First-principles data

compound & space group & case & theory & remark & result & expt. \\
\hline
SnZrWSe$_{6}$ & No. 156 & under an applied pressure of 2 GPa & WC & - & DOS within ~0.2 eV of E$_{F}$ 0.243 states/eV per atom & - \\
HgZnTe2 & P-4m2 & -3% uniaxial strain along [001] & DFT-PBE & - & avg. transverse strain ε$_{T}$ 1.159 % & - \\
vacancy-ordered double perovskite Rb$_{2}$TiCl$_{6}$ & No. 225 & - & DFT-PBE & - & calculated band-gap energy 2.18 eV & - \\
SrPbP & No. 187 & under an applied pressure of 6 GPa & DFT-PBE & - & atomic volume 26.2 Å³ per atom & - \\
SrBiSe$_{2}$F & - & two-dimensional (2D) nanosheet & DFT (LDA) & - & conduction band minimum below the vacuum level 4.76 eV & - \\
Fe$_{15}$Co & No. 221 & uniaxial strain ε = +2% along [001] & MACE-MPA-0 (machine-learned potential) & - & total energy per atom referenced to zero strain 2.523 meV per atom; uniaxial stress (+ tensile, − compressive) 3.321 GPa & - \\
AgCrP2Se6 & - & sheet, +3.6% uniaxial strain in its plane, at right angles to a shortest lattice vector, other dimensions held & DFT-PBEsol & - & net spin moment 0.30 μB/atom & - \\
LaNi$_{2}$P$_{2}$ & No. 139 & uniaxial strain ε = +1% along [110] & SCAN & doubtful: it relaxed to a cell whose proportions differ from the given one's by over 8% & calculated band-gap energy 0.00 eV & unstrained LaNi2P2 (I4/mmm): band gap = 0 eV (metallic, no gap) \\
NbSSe & - & sheet, +4.5% uniaxial strain in its plane, at right angles to a shortest lattice vector, other dimensions held & DFT-PBEsol & - & mean nearest-neighbour (NN) spacing 2.509 Å; geometric thickness (center to center of the outermost atoms) 3.173 Å; shortest bond length from S to its first coordination sphere 2.461 Å; distance from S to its farthest first-shell neighbor 2.484 Å & - \\
In$_{2}$GaSbAs$_{2}$ & No. 156 & - & PET-MAD-S 1.6 (machine-learned potential) & - & VRH shear modulus G 25.22 GPa; VRH Young's modulus 65.13 GPa; c$_{11}$ 88.54 GPa; c$_{12}$ 33.95 GPa; c$_{13}$ 30.48 GPa; c$_{33}$ 101.0 GPa & - \\
TiMoGe$_{2}$Si$_{2}$ & No. 22 & - & MS2 & doubtful: it includes the strain energy of another functional's geometry & formation enthalpy -0.34 eV per atom & - \\
In4GaP5 & Imm2 & -1.5% uniaxial strain along [001] & DFT-PBE & - & m$_{e}$* 0.04 m0 & - \\